| formula | space group | functional | result | expt. |
|---|---|---|---|---|
| ZnO | P63 | hybrid DFT (HSE06) | calculated direct gap Eg^dir 2.54 eV; crystallographic density Dx 5.46 g/cm³; energy relative to competing phases 28 meV/atom | ZnO (P63mc): density = 5.6 g/cm³ (pigment); ZnO (wurtzite, P63mc): band gap = 3.2 eV |
| seifertite (SiO2) | Pbcn | hybrid DFT (HSE06) | calculated direct gap Eg^dir 7.85 eV | SiO2 (P42/mnm): optical gap = 8.75 eV (single crystal, 290 K, optical absorption threshold) |